First-principles data

When ZrN (Fm-3m) is measured, the formation enthalpy is -365.3 kJ/mol, or -1.893 eV/atom (298 K, NIST-JANAF thermochemical tables).
Q: What does DFT (PBEsol) give for hexagonal zirconium mononitride (P63/mmc, hexagonal)?
A: The heat of formation is -1.94 eV atom⁻¹.

Q: What does r2SCAN meta-GGA give for trigonal ordered Ge0.5Si0.5O2 (P3121, trigonal)?
A: The density ρ is 3.50 g/cm3, the E_compound − E_competing phases is 41 meV per atom and the E_coh per atom is 5.70 eV atom⁻¹.

Q: What does r2SCAN+rVV10 give for Ca4Au3Bi (I4/mmm)?
A: The bulk modulus K is 54 GPa.

Q: What does HSE06 hybrid DFT give for cubic ordered Mg0.75Cd0.25O (P-43m, cubic)?
A: The calculated band gap is 3.63 eV.

Q: What does r2SCAN+rVV10 give for the (110) surface of Pb2MoO5 (C2/m)?
A: The surface formation energy is 0.46 J m⁻².

Q: What does r2SCAN meta-GGA give for the (10-1) surface of Li4CoSbO6 (C2) (remark: on (10−1), with the saddle 0.46 eV below the gas)?
A: The r2SCAN E_act for surface dissociation of H2O (gas-phase initial state) is 0.00 eV.

Q: What does RPA, on RPBE's structures give for the orthorhombic CdN2Si(010) surface (Pmc21, orthorhombic) (sites: 1)?
A: The RPA adsorption energy of CO is -0.10 eV.

Q: What does PBE0 give for triclinic BiO32Zr15 (P1, triclinic) (remark: with spin-orbit coupling)?
A: The E_compound − E_competing phases is 26 meV per atom.